Simulation summary

Calculations on NaSnS2 in R-3m with DFT-r2SCAN yield a ρ of 3.89 g/cm^3, an energy above the lowest-energy combination of other phases of 91 meV per atom, a cohesive energy of 3.37 eV per atom and a density of states at the Fermi level of 0.58 per eV per atom.

With r²SCAN+rVV10, we obtain for Cr3O4F2 in P42/mnm, #136 a ρ of 4.79 g/cm^3, an energy above the lowest-energy combination of other phases of 36 meV per atom, a cohesive energy of 5.28 eV per atom and a density of states at the Fermi level of 0.29 per eV per atom.

Calculations on TlCuHfSe3 in Cmcm, #63 with DFT-HSE06 yield an E_form of -1.0 eV per atom.

Calculations on U6Se5S7 in Amm2, #38 with DFT-r2SCAN (remark: the magnetic order is undecided) yield a magnetic moment of 0.7 μB/atom.

Calculations on Mn2Pd4AlSb in P4/mmm, #123 with DFT-r2SCAN yield a G of 31 GPa and a Young's modulus E of 87 GPa.

Calculations on LiBeB in P21/m with DFT-PBE yield a volume of 10 Å³/atom.

Calculations on matlockite-type barium fluoride iodide in P4/nmm, #129 with rev-vdW-DF2 yield a ρ of 5.50 g/cm^3 and an energy above the lowest-energy combination of other phases of -65 meV per atom. Experiment gives BaIF (P4/nmm) a density of 5.45 g/cm³ (Eu-doped).

With DFT-r2SCAN, we obtain for KBS2 (potassium metathioborate) in C2/c, #15 a G of 13 GPa and a Young's modulus E of 33 GPa.

Calculations on NbSbO4 in Pna21 with r²SCAN+rVV10 yield a volume of 13 Å³/atom. Experimentally, it has a volume of 13.47 Å³/atom (diffraction).

Calculations on TlLuOS in R-3m with r²SCAN+rVV10 yield a volume of 20 Å³/atom.

Calculations on GdScS3 in Pnma, #62 with r²SCAN+rVV10 yield a compression modulus of 83 GPa.

With DFT-r2SCAN, we obtain for LuMnB2 in Pnma an E_form of -0.5 eV per atom.

Calculations on Sc3RhO6 in R3 with DFT-HSE06 yield a calculated VBM–CBM gap of 3.9 eV.

Calculations on PdF4 (palladium(IV) fluoride) in Fdd2, #43 with DFT-r2SCAN yield a ρ of 4.84 g/cm^3 and a cohesive energy of 2.89 eV per atom.

Calculations on BeMnF4 in Cmcm with r²SCAN+U yield an E_form of -3.2 eV per atom.

Calculations on CdCN2 (cadmium carbodiimide) in R3, #146 with DFT-HSE06 yield a calculated VBM–CBM gap of 3.0 eV.

With r²SCAN+rVV10, we obtain for SrZr(BO3)2 in R-3, #148 a compression modulus of 115 GPa.

With DFT-HSE06, we obtain for HgCl2 in Pnma a calculated Eg (direct) of 4.17 eV. Experimentally, it has a band gap of 4.4 eV.

Calculations on KRh4Zn2P2 in P4/mmm, #123 (compare: mixture) with DFT (LDA) yield a calculated Eg (LDA) of 0.00 eV.

Calculations on KCrO2 (potassium chromite) in Fd-3m, #227 with r²SCAN+U yield a ρ of 4.29 g/cm^3 and an energy above the lowest-energy combination of other phases of 164 meV per atom.

Calculations on LuSiSe3 in R-3, #148 with r²SCAN+rVV10 yield a magnetic moment of 0.0 μB/atom.

Calculations on CaIrO3-type sodium nickel trifluoride with DFT-PBE yield a magnetic moment of 0.0 μB/atom. Experimentally, NaNiF3 (phase not stated) has a saturation moment per atom of 0.0118 μB (in a saturating field, 77 K, weak ferromagnetic moment of canted antiferromagnet).

Calculations on NaSbSe2 in R-3m, #166 with DFT-r2SCAN yield a ρ of 4.86 g/cm^3 and a cohesive energy of 2.89 eV per atom. Experiment gives NaSbSe2 (β, NaCl type, high-temperature modification, Fm-3m) a density of 4.73 g/cm³ (X-ray density).

Calculations on Cs3NaPb8O18 in P2/m, #10 with r²SCAN+rVV10 yield a calculated Eg (direct) of 1.04 eV.